- MgBe2Te3 [Cc, monoclinic]: Boltzmann equation in r2SCAN+rVV10 coherence fraction κC/(κP + κC) at room temperature from r2SCAN BTE calculations 0.72 %, κph anisotropy ratio (max/min, 300 K, r2SCAN-BTE) 1.09, lattice thermal conductivity along the least conductive direction at room temperature (dispersion-corrected r2SCAN) 14.7 W/(m·K), mean fractional phonon linewidth at room temperature from r²SCAN Boltzmann transport calculations 0.53 %, isotropic average of the lattice thermal conductivity tensor at room temperature (Boltzmann transport, r2SCAN meta-GGA) 15.46 W/(m·K)
- Sr3Zn3In2 [Cmcm, orthorhombic]: DFT (r2SCAN) r2SCAN electron-phonon resistivity at room temperature in the lowest-resistivity direction, including any SOC correction 39.58 μΩ cm
- (10-1)-oriented Li3Zn2SbO6 surface [C2/m, monoclinic]: DFT (r2SCAN) γ_surf 0.9 J m-2
- Sr4In2O7 [P2_1/c, monoclinic]: DFT (r2SCAN) D_calc 5.46 g/cm3, signed distance to the hull of all other phases (positive above) 97 meV/atom, E_coh 4.93 eV/atom
- Sc5Se6 [C2/m]: DFT (r2SCAN) formation energy from the elements -1.9 eV/atom
- ordered Cd0.5Zn0.5Se0.5S0.5 [R3m, rhombohedral]: HSE06+D3 computed min. direct gap 2.29 eV, D_calc 5.15 g/cm3, signed distance to the hull of all other phases (positive above) 34 meV/atom; vs lab value: Cd0.5Zn0.5Se0.5S0.5 (wurtzite, P63mc): band gap = 2.43 eV (film, 300 K, optical transmission)
- Y3MnO7 [C222_1, orthorhombic]: DFT (r2SCAN) maximum longitudinal piezoelectric coefficient d33 0.7 pC/N, piezoelectric coefficient e33 along the direction of its maximum 0.12 C/m2, largest thin-film transverse piezoelectric coefficient e31,f 0.14 C/m2, hydrostatic piezoelectric charge coefficient 0.0 pC/N, maximum shear-mode piezoelectric charge coefficient 1.7 pC/N
- LaSiO3F [P-62c], (11-21) surface: DFT (r2SCAN) (remark: perhaps lowered by a distortion) γ_surf 1.2 J m-2
- Ca3InN3 [P6_3/m, hexagonal]: DFT (r2SCAN) (remark: without LO-TO splitting) highest Γ-point phonon frequency 581 cm⁻¹
- Ti4TaN4 [I4/m]: r2SCAN+DMFT at 600 K with no U on the anions DMFT optical spectral weight below 0.5 eV relative to band theory 98 %, visible light transmittance of a 10 nm metal film (DMFT) 24 %, flat-surface solar absorptivity calculated by DMFT 37.6 %, absorption coefficient at a wavelength of 5000 nm from dynamical mean-field theory 32.7 per μm, DMFT-calculated reflectivity R at λ = 5000 nm 88 %, band gap in the paramagnetic state (DMFT optics) 0.0 eV
- orthorhombic iron disilicide: DFT (r2SCAN) bulk modulus B 197 GPa; vs lab value: bulk modulus = 243.5 GPa
- (211)-oriented ZrCu4Ag surface [F-43m, cubic]: DFT (r2SCAN) γ_surf 1.9 J m-2